{"compound": "ThFeAsN", "space_group": "P4/nmm", "system": "Al in an interstitial position (Al_i)", "method": "r2SCAN meta-GGA", "ΔV_rel(Al_i) [Å3]": 0.2, "difference in total cell magnetic moment (with minus without one interstitial Al atom) [μ_B]": 0.94}
{"compound": "LaCuIn4", "space_group": "Cmcm", "method": "r2SCAN meta-GGA", "net magnetic moment μ [μB per atom]": 0.0}
{"compound": "AsPO5", "space_group": "P212121", "method": "r2SCAN meta-GGA", "volume per atom [Å3/atom]": 11, "experiment": "volume 11.14 Å³/atom (diffraction)"}
{"compound": "GdPtGa2", "space_group": "Cmcm", "method": "r2SCAN meta-GGA", "bulk modulus B0 [GPa]": 113}
{"compound": "Pr3Cu4Si4(114) surface", "space_group": "Immm", "method": "r2SCAN meta-GGA", "surface energy per unit area [J/m²]": 1.2}
{"compound": "HfTi2N4", "space_group": "Cmcm", "system": "single copper impurity atom", "method": "r2SCAN meta-GGA", "E_sol(Cu) [eV]": 2.13, "solution energy of Cu referenced to its chemical potential at saturation [eV]": 2.13, "Cu solute misfit volume ΔV [Å3]": 7.8, "solution enthalpy difference (at saturation minus from the element) [eV]": 0.00}
{"compound": "α-CsCl", "space_group": "Pm-3m", "system": "no spin", "method": "r2SCAN meta-GGA", "formation energy from the elements [eV/atom]": -2.2, "experiment": "CsCl (CsCl type, Pm-3m): formation enthalpy -433 kJ/mol (298 K)"}
{"compound": "CsP5(010) surface", "space_group": "Pmc2_1", "method": "r2SCAN+rVV10", "IP [eV]": 2.8}
{"compound": "Zr2V3Si4(10-2) surface", "space_group": "P2_1/c", "method": "r2SCAN meta-GGA", "surface energy per unit area [J/m²]": 2.5}
{"compound": "Li5YS4", "space_group": "Immm", "method": "HSE06 hybrid DFT", "calculated band gap [eV]": 3.4}
{"compound": "Ta8Sn(210) surface", "space_group": "I4/mmm", "method": "DFT (PBEsol)", "surface energy per unit area [J/m²]": 2.3}
{"compound": "pyrite-type platinum diantimonide", "space_group": "Pa-3", "method": "r2SCAN meta-GGA", "volume per atom [Å3/atom]": 23, "experiment": "volume 22.28 Å³/atom (diffraction)"}
{"compound": "Rh2NbIn(110) surface", "space_group": "I4/mmm", "method": "r2SCAN+rVV10", "surface energy per unit area [J/m²]": 2.4}
{"compound": "La6CoPd2", "space_group": "P2_1/c", "method": "r2SCAN meta-GGA", "volume per atom [Å3/atom]": 30}
{"compound": "Hf3Zn3N", "space_group": "Fd-3m", "method": "r2SCAN meta-GGA", "calculated band gap [eV]": 0.0}
{"compound": "Pb3SnSe4", "space_group": "Pm-3m", "method": "r2SCAN+rVV10", "volume per atom [Å3/atom]": 28}